tetragonal SrGaN (P4/nmm) by r2SCAN → magnetic moment per atom 0.00 μB per atom
orthorhombic ZrCoCu (Cmcm) by r2SCAN → B0 165 GPa
rhombohedral ordered MgSe0.5S0.5 (R-3m) by r2SCAN+rVV10 → volume per atom 18.9 Å³ per atom
ThNbC2 (R-3m) by r2SCAN → B0 206 GPa
monoclinic RuPS (P2_1/c) by HSE06 → theoretical smallest direct gap 1.84 eV, theoretical energy gap including spin-orbit interaction 1.25 eV
orthorhombic Ca3Ni2As3 (Cmcm) by r2SCAN → ΔHf -0.95 eV per atom
TiV2Mo3B4 (Amm2), (120) surface by r2SCAN → surface energy 3.60 J/m2
monoclinic Sb3S2 (C2/m) by r2SCAN+D4 → ΔHf -0.19 eV per atom
monoclinic Ag2HgSiTeSe3 (Cm), neutral silver vacancy (V_Ag) by r2SCAN+rVV10 with the RPA's correction → formation energy of a neutral Ag vacancy including the random phase approximation correction 0.34 eV
monoclinic Ta2Mo2C3 (C2/m) by PBEsol → volume per atom 11.7 Å³ per atom
orthorhombic Fe5Ni3 (401) surface (Cmmm) by r2SCAN → surface energy 2.29 J/m2
monoclinic Bi3SbS6 (P2_1/m) by r2SCAN+D4 → ΔHf -0.39 eV per atom
tetragonal TiGa2 (I4_1/amd) by LDA → volumetric mass density 7.08 g/cm^3, formation energy with respect to competing phases -25 meV/atom, DOS at the Fermi level 0.32 per eV per atom
cubic CaMo2O4 (Fd-3m) by r2SCAN+U → theoretical smallest direct gap 3.21 eV
orthorhombic Fe14CoGa (Cmmm) by r2SCAN → volume per atom 11.8 Å³ per atom
hexagonal NbFeGe (120) surface (P-62m) by r2SCAN → work function Φ 3.75 eV
Ag16Be7PdGe8S32 (C2) by r2SCAN → volume per atom 19.9 Å³ per atom
monoclinic Cu2In2SeS3 (C2), neutral indium vacancy (V_In), In-rich conditions by r2SCAN → defect formation enthalpy ΔHf 2.91 eV
cubic ordered Sr0.25Ca0.75O (Pm-3m) by r2SCAN → depth of the in-gap state of the self-trapped hole 1.14 eV, hole self-trapping energy 0.41 eV
La7Ni3 (P63mc), (10-10) surface by BEEF-vdW, on RPBE's structures → H adsorption energy (BEEF-vdW) -0.76 eV, BEEF-vdW-computed energy of adsorption for CO -2.67 eV, BEEF-vdW adsorption energy difference E_ads(H) − E_ads(CO) 1.90 eV
CuInSe2 (P-4m2) by r2SCAN → volume per atom 24.5 Å³ per atom; vs experiment: CuInSe2 (I-42d): volume 24.29 Å³/atom (diffraction)
Sr2AgAl7 (P4mm) by r2SCAN → rigidity modulus 41 GPa, modulus of elasticity in tension 101 GPa
orthorhombic Rb3Sn4 (Immm) by r2SCAN → rigidity modulus 9 GPa, modulus of elasticity in tension 23 GPa
Zr4PdGa (P4/mcc) by r2SCAN → rigidity modulus 35 GPa, modulus of elasticity in tension 97 GPa
Pd2Tl (Pnma), (013) surface by r2SCAN → surface energy 0.95 J/m2
orthorhombic iron disilicide, ISPIN = 1 by r2SCAN → volumetric mass density 5.08 g/cm^3, E_coh per atom 4.95 eV per atom; vs experiment: FeSi2 (β, orthorhombic, Cmce): density 4.93 g/cm³ (X-ray)
triclinic Al7Ti8NbN16 (P-1) by r2SCAN → B0 282 GPa
Nb5S4 (I4/m) by r2SCAN+rVV10 → magnetic moment per atom 0.00 μB per atom
chromium vanadate-III by HSE06 → volume per atom 11.5 Å³ per atom; vs experiment: volume 11.38 Å³/atom (diffraction)
tetragonal ThAl4C4 (I4/m) by r2SCAN → ΔHf -0.33 eV per atom
AlS (R-3m) by r2SCAN+rVV10 → depth of the in-gap state of the self-trapped hole 0.53 eV, hole self-trapping energy 0.05 eV
Ba5(AsO4)3F apatite by r2SCAN+rVV10 → volume per atom 17.4 Å³ per atom